First-principles data

According to PBE0, ZrSi2GeO8 (P-1) has a computed smallest direct gap of 5.201 eV.
At the optB88-vdW level, GaAl6As6P (R3m) shows a computed smallest direct gap of 1.324 eV.
According to PBE0, ordered Cd0.5Hg0.5Se (P-4m2) (biaxially strained by -3% in the (001) plane) has a computed smallest direct gap of 0.865 eV.
At the HSEsol level, CuF2 (Pbca) (+1% uniaxial deformation along [100], cell otherwise fixed) shows a computed smallest direct gap of 4.819 eV and a largest on-site spin moment of 0.806 Bohr magnetons. In experiments on unstrained CuF2 (monoclinic distorted rutile, P21/c), the ordered moment is 0.75 μB (for Cu, neutron powder diffraction).
At the PBE0@PBE level, beta-CsPbI3 shows a computed smallest direct gap of 2.815 eV.
At the r2SCAN level, GeBi3SbS7 (P3m1) shows a computed smallest direct gap of 0.723 eV.
According to r2SCAN+rVV10, GaB7N8 (Imm2) has a computed smallest direct gap of 2.172 eV.
According to HSE06@PBE, orthorhombic perovskite SrZrO3 (Pnma) (biaxially strained by +1.5% in the (001) plane) has a computed smallest direct gap of 5.659 eV.